CH3ClN4O4 (P21/c): theory against experiment

Volume. Experiment gives 10.78 Å³/atom (200 K, diffraction). Calculations give 10.18 Å³/atom with r2SCAN+rVV10.